DFT results

PBE+U gives orthorhombic Co2O5Si (Cmc21) a maximum spin magnetic moment on a single atom of 2.880 μB. DFT-PBE predicts that tetragonal Ba2HfO6V (P4/mmm) has a mass per unit volume of 7.241 g/cm^3, an average nearest-neighbour interatomic distance of 2.175 Å, a lattice parameter along the a axis of 4.113 Å, a lattice constant c of 8.135 Å and a ⟨d_NN⟩ (V site, 6-fold coordination) of 2.017 Å. DFT (LDA) predicts that γ-GeTe (Pnma) has an average volume per atom of 25.5 Å3/atom. In the lab, GeTe (Fm-3m) shows a volume of 27.16 Å³/atom (diffraction). DFT (LDA) gives trigonal AsNY2 (P3m1) an E_f of -1.22 eV per atom. PBE+D3(BJ) predicts that orthorhombic MoNbSe8W2 (Pmm2) (-1.5% uniaxial strain along [001]) has an average volume per atom of 19.9 Å3/atom. PBE+D3(BJ) gives tetragonal Cu6InSn (P4/mmm) (-0.5% biaxial strain in the (001) plane) an average volume per atom of 14.0 Å3/atom. DFT (LDA) predicts that zinc selenide (-3% biaxial strain in the (001) plane) has an E_strain of 11.24 meV atom⁻¹ and an average in-plane stress (tensile positive) of -2.836 GPa. DFT (r2SCAN) predicts that monoclinic CNTi2V2 (C2/m) (+0.5% biaxial strain in the (001) plane) has a lattice parameter along the a axis of 9.137 Å, a unit cell dimension b of 6.879 Å, a lattice constant c of 5.991 Å, a mass per unit volume of 5.249 g/cm^3, an average nearest-neighbour interatomic distance of 2.026 Å and a shortest N nearest-neighbour distance of 1.997 Å. SevenNet-0 (machine-learned potential) predicts that tetragonal Al2AsInN4 (P-42m) has a frequency of the lowest Γ-point optical mode (negative values denote imaginary frequencies) of 116.6 1/cm. rev-vdW-DF2 predicts that Hf3GeO8 (P2/m) has a calculated minimum direct band gap of 2.382 eV. DFT-PBEsol gives cubic AlAs4In3 (P-43m) (on the lattice of AlGa3As4) a frequency of the lowest Γ-point optical mode (negative values denote imaginary frequencies) of -31.25 1/cm. DFT-PBEsol gives IrCoGe2 (P21) a lattice parameter along the a axis of 4.735 Å, a unit cell dimension b of 4.736 Å, a lattice constant c of 4.787 Å, a mass per unit volume of 12.26 g/cm^3, an average nearest-neighbour interatomic distance of 2.381 Å and a lattice angle β of the conventional cell of 90.38 degrees. DFT (r2SCAN) predicts that rhombohedral GeO4Ti (R-3m) (on the lattice of SnGeO4) has a m_e* of 1.94 m_e. PBE0@PBE predicts that trigonal GeO8Si3 (P3) has a calculated minimum direct band gap of 7.464 eV. WC predicts that trigonal CdO2Zn (P3m1) (remark: doubtful: it includes the strain energy of another functional's geometry) has an energy relative to the P4/mmm phase of -84.58 meV atom⁻¹. SevenNet-l3i5 (machine-learned potential) predicts that tetragonal LaNaO7Ta2 (P4/mmm) has a frequency of the lowest Γ-point optical mode (negative values denote imaginary frequencies) of -118.0 1/cm. DFT-PBEsol gives a 2D form of MoS4W (remark: without LO-TO splitting) a highest phonon wavenumber at q = 0 (without LO–TO splitting) of 460 1/cm. PET-OMat-S+D3(BJ) (machine-learned potential) predicts that ZnTiO3 (Pna21) (-1.5% biaxial strain in the (001) plane) has an average volume per atom of 10.0 Å3/atom. DFT (r2SCAN) predicts that trigonal S3Se5Zr4 (P3m1) has a calculated band gap of 0.50 eV. DFT (r2SCAN) gives tetragonal Hg2Pt (P4/mmm) (-1.5% uniaxial strain along [110]) a lattice parameter along the a axis of 4.777 Å, a lattice constant c of 2.961 Å, a mass per unit volume of 14.65 g/cm^3, an average nearest-neighbour interatomic distance of 2.810 Å, a shortest Pt nearest-neighbour distance of 2.810 Å and a maximum first-shell bond length around platinum of 2.961 Å. Experimentally, unstrained Hg2Pt (P4/mmm) has a = 4.687, c = 2.913 Å (diffraction). Experimentally, unstrained Hg2Pt (Hg2Pt type, tetragonal, P4/mmm) has a density of 15.6 g/cm³ (calculated from lattice parameters). hybrid DFT (HSE06) predicts that rhombohedral HfMg2O6Si (R3) has a calculated minimum direct band gap of 6.554 eV. GW (G₀W₀@PBE) predicts that trigonal AlN3ScY (P3m1) has a calculated minimum direct band gap of 2.305 eV. GFN1-xTB (tight binding) gives hexagonal Mo3S8Ti (P-6m2) (remark: doubtful: it relaxed to a cell whose proportions differ from the given one's by over 8%) an average volume per atom of 17.8 Å3/atom. PW91 gives potassium chloride (at 8 GPa) a calculated band gap of 6.08 eV. Measurements on KCl (Fm-3m) at ambient pressure find a band gap of 8.4 eV (direct). DFT-PBEsol gives trigonal AlGa5P6 (P3m1) (remark: doubtful) a m_e* of 0.32 m_e. PBE+U predicts that trigonal Cr2O9Ti2Zn2 (P-3c1) has a maximum spin magnetic moment on a single atom of 2.910 μB. revPBE gives stishovite (silica) (P42/mnm) an energy relative to the P3221 phase of 255.0 meV atom⁻¹. GFN1-xTB (tight binding) gives tetragonal GeSi (I-4m2) (+2% uniaxial strain along [110]) (remark: without LO-TO splitting) a highest phonon wavenumber at q = 0 (without LO–TO splitting) of 428 1/cm. Experimentally, Si0.5Ge0.5 (diamond-type random alloy, Fd-3m) has a highest zone-centre phonon of 490 cm⁻¹ (film, 300 K, Raman scattering). PBE0 predicts that tetragonal PZT 50/50 (P4mm) has a calculated band gap of 3.67 eV. DFT-PBEsol gives orthorhombic GeO4Si (Cmmm) (+1% biaxial strain in the (001) plane) a lattice parameter along the a axis of 6.122 Å, a unit cell dimension b of 6.190 Å, a lattice constant c of 2.770 Å, a mass per unit volume of 5.212 g/cm^3, an average nearest-neighbour interatomic distance of 1.815 Å and a shortest Si nearest-neighbour distance of 1.797 Å. PET-OMat-S (machine-learned potential) predicts that orthorhombic Ge3SnTe4 (Cmmm) has an average volume per atom of 28.5 Å3/atom. DFT-PBE predicts that titanium nitride has an electronic density of states near the Fermi level (within about 0.2 eV) of 0.424 states/eV per atom, an average electron speed at the Fermi level of 7.058 10⁵ m/s, a Voigt–Reuss–Hill shear modulus of 184.3 GPa, an aggregate Young's modulus Y (VRH) of 452.4 GPa, a C11 of 574.4 GPa and a C12 of 127.7 GPa. Experimentally, it has a shear modulus of 192 GPa (cubic), a Young's modulus of 440 GPa, a C11 of 631 GPa (cubic) and a C12 of 165 GPa (cubic).